With DFT-r2SCAN, we obtain for yttrium orthoaluminate in Pnma, no. 62 (P = 3 GPa) a computed smallest direct gap of 6.284 eV. Calculations on Br5Cs2HfI in I4mm, no. 107 (uniaxially strained by +2% along [110]) with PET-OMat-S (machine-learned potential) yield an energy relative to the unstrained cell of 0.420 meV/atom and a uniaxial stress, positive in tension of 0.165 GPa. Calculations on Au2Cs2KP2Rb in Pm, no. 6 with AK13 yield a computed band gap of 1.67 eV. With DFT-HSE06, we obtain for MoP2 in C2/m a bulk modulus of 204 GPa. In the lab, MoP2 (Cmc21) shows a bulk modulus of 238 GPa (equation-of-state fit to compression data). Calculations on B2CaHfO6 in R-3c, no. 167 (ε_biax = -3.6% in the (0001) plane, all other strains zero) with DFT-r2SCAN yield a static dielectric constant of 13.8. With DFT-r2SCAN, we obtain for cubic rhenium trioxide a volume of 13.1 Å³/atom. When it is measured, the volume is 13.02 Å³/atom (diffraction). Calculations on La3S6Y in P3m1, no. 156 (ε_biax = -1.5% in the (11-20) plane, all other strains zero) with DFT-PBEsol yield a static dielectric constant of 18.4. Calculations on Mn2TaV in Cmmm, no. 65 with MACE-MPA-0 (machine-learned potential) yield a highest zone-centre vibration of the computed cell of 273.1 cm⁻¹. Calculations on L12-ordered Fe3Pt (+1.5% isotropic strain within the (111) plane) with SCAN yield a density of states within about 0.2 eV of the Fermi level of 0.690 states/eV per atom, a mean Fermi velocity of 3.656 10⁵ m/s, a spin polarisation near the Fermi level of -67.34 % and a largest spin moment on one atom of 3.039 μB. Measurements on unstrained Fe3Pt (ordered fcc, Pm-3m) find an ordered moment of 2.7 μB (for Fe). With DFT-r2SCAN, we obtain for BeCd3O4 in I-42m, no. 121 (remark: doubtful) a mean electronic relative permittivity of 5.163 and a long-wavelength refractive index (mean over directions) of 2.272. Calculations on Bi2Mg6N in Fm-3m, no. 225 with DFT-r2SCAN yield a lowest optical phonon at the zone centre (negative if imaginary) of 69.88 cm⁻¹. With DFT-PBEsol, we obtain for LaPd4Zn in Cmmm (-1.5% biaxial strain in the (100) plane) a volume of 17.3 Å³/atom. Calculations on CuRhScSi2 in I-4m2, no. 119 with PET-OMat-S (machine-learned potential) yield an elastic constant C44 of 66.55 GPa, a Poisson's ratio (Hill average) of 0.337, a longitudinal speed of sound in a polycrystal of 5.902 km/s, a transverse speed of sound in a polycrystal of 2.926 km/s and an elastic Debye temperature of 395.1 K. Calculations on Bi4S7Sn in P-3m1, no. 164 (uniaxially strained by +2.4% along [11-20]) with DFT-HSE06 yield a computed smallest direct gap of 1.114 eV. With DFT-PBEsol, we obtain for GeO6SnZr in Cm, no. 8 a mean electron effective mass of 0.39 m_e. With DFT-r2SCAN, we obtain for Al5ScY4 in P4/mmm, no. 123 a lattice constant a of 3.545 Å, a lattice constant c of 17.92 Å, a density of 3.947 g/cm³ and a mean distance to the nearest neighbour of 3.059 Å. Calculations on Pd4Ni in C2/m with SOGGA yield a volume of 13.7 Å³/atom. With PBEsol+DMFT, we obtain for AlN2RuTi4 in P-6m2, no. 187 a largest lasting moment of a d shell in the paramagnet of 0.103 μB, a largest instantaneous moment of a d shell of 1.554 μB and a mass enhancement of the quasiparticles of 1.159. With r2SCAN+D3(BJ)-ATM, we obtain for ordered Cs1.5Li1.5As in R-3m, no. 166 a mean electron effective mass of 0.23 m_e. With HISS+SOC, we obtain for Ga4Ir3Pt in P4/mmm, no. 123 a computed band gap of 0.00 eV. Calculations on In4N2PAs in P3m1 with r2SCAN-L yield a volume of 21.1 Å³/atom. With DFT-PBEsol, we obtain for ordered Ge0.3Si0.7 in R3m, no. 160 (+1.5% isotropic strain within the (0001) plane) an energy relative to the unstrained cell of 5.788 meV/atom and a mean in-plane stress, positive in tension of 2.905 GPa. Calculations on AlN4ScY2 in I-4, no. 82 with DFT-PBEsol yield a volume of 14.8 Å³/atom. Calculations on barium metatantalate in Pbam, no. 55 with HISS yield a lowest optical phonon at the zone centre (negative if imaginary) of 55.54 cm⁻¹.